Computed values

At the HSE03 level, a (100)-oriented Fe2Pd8Sb surface in #12 (6.7-Å-thick slab) shows a density of states N(E) averaged over approximately EF ± 0.2 eV of 0.366 states/eV per atom and a highest spin magnetic moment among all atomic sites of 3.647 Bohr magnetons.
At the LDA level, Sc2Se in #194 shows a density of states N(E) averaged over approximately EF ± 0.4 eV of 1.281 states/eV per atom.
According to PET-OMAD-S (machine-learned potential), a (11-20)-oriented Ga4AlN2As3 surface in #160 (5.5-Å-thick slab) has a surface formation energy of 0.46 J/m2.
At the SOGGA level, Ta substituting for Y (site 1 of 2) in cubic Y2O3 in Ia-3 (1 in 16) (remark: doubtful: the moment doesn't fit the electron count, so bands are partly filled on this k-mesh) shows a total spin moment per cell of 0.594 Bohr magnetons and a highest spin magnetic moment among all atomic sites of 0.501 Bohr magnetons.
At the HISS level, Zr2IrPtCu2Al2 in P-4m2 shows a density of states N(E) averaged over approximately EF ± 0.4 eV of 0.391 states/eV per atom.
According to BEEF-vdW, Ni-site Co in NbNi2Al5 in #12 (1-in-8 replacement) has a substitutional energy of 0.07 eV.
At the HSE06 level, Sn3GeSi2 in #8 (remark: doubtful) shows a calculated band gap of 0.21 eV.
At the PBEsol level, a (110)-oriented Ta2WMn surface in #123 (11.0-Å-thick slab) shows a density of states N(E) averaged over approximately EF ± 0.2 eV of 0.866 states/eV per atom.
At the PBEsol level, a neutral Cu-site vacancy (next to 6 Cu and 8 Ti) in Ti4MoCu3 in #123 (relative to the pure elements, supercell of 32 atoms) shows an E_f of 1.42 eV.
According to HISS, a (100)-oriented KNaGdTaO5 surface in #129 (8.5-Å-thick slab) (remark: doubtful: it includes the strain energy of another functional's geometry) has a surface formation energy of 0.79 J/m2.
At the HSE06 level, a (10-10)-oriented TaMo2N3 surface in #162 (12.9-Å-thick slab) (remark: doubtful: it includes the strain energy of another functional's geometry) shows a surface formation energy of 2.73 J/m2.
According to PBEsol, a neutral F-site vacancy (site 1 of 2) in Sr6N2OF3 in #12 (relative to the pure elements, supercell of 36 atoms) has an E_f of 5.50 eV.
As measured, InAs0.50Sb0.50 (alloy, zinc blende, F-43m) has a band gap of 0.11 eV (film, 5 K, magneto-infrared transmission). At the HISS level, In2AsSb in #129 shows a calculated band gap of 0.00 eV.
According to r²SCAN, the (110) surface of Y4RuPt3 in P4/mmm (9.7 Å film) has a surface formation energy of 1.29 J/m2.
At the N12 level, a (11-20)-oriented YCu2As2 surface in #164 (4.0-Å-thick slab) shows a vacuum work function of 4.07 eV.
At the HSE06 level, a (10-11)-oriented Pt2Ag3 surface in #166 (7.2-Å-thick slab) shows a vacuum work function of 4.69 eV.
According to B1WC, InGa4Al3P8 in #115 has a calculated largest spacing between adjacent energy levels near the Fermi level of 2.153 eV and a calculated gap between the highest occupied and lowest unoccupied levels of 2.153 eV.
At the LDA level, a (100)-oriented Ga5PAs4 surface in #44 (7.9-Å-thick slab) shows an ionization energy of 5.24 eV.
At the AM05 level, a neutral Cs-site vacancy in CsMg2Cd2As3 in #99 (relative to the pure elements, supercell of 32 atoms) (remark: doubtful: it includes the strain energy of another functional's geometry) shows an E_f of 3.03 eV.
According to r²SCAN, Co-site Au in LaCoNi in #187 (1-in-8 replacement) has a unit cell dimension a of 4.009 Å, a c of 4.135 Å, an average nearest-neighbor distance at the 3-coordinate dopant site of 2.472 Å and a volume change per atom of 2.623 %.
According to AM05, Ge-site As in LaPtGeSi in #11 (1-in-8 replacement) (remark: doubtful: it includes the strain energy of another functional's geometry) has a substitutional energy of -0.34 eV.
At the PBEsol level, a (100)-oriented In2Ga2BAs5 surface in #119 (5.9-Å-thick slab) shows a vacuum work function of 4.82 eV.
At the r2SCAN+SOC level, a (100)-oriented Y3PSb2 surface in #139 (8.4-Å-thick slab) (remark: doubtful: it includes the strain energy of another functional's geometry) shows a surface formation energy of 1.13 J/m2.
At the PBEsol level, Sn-site Cd in Cu5Sn in #216 (1-in-4 replacement) shows a density of states N(E) averaged over approximately EF ± 0.4 eV of 0.381 states/eV per atom.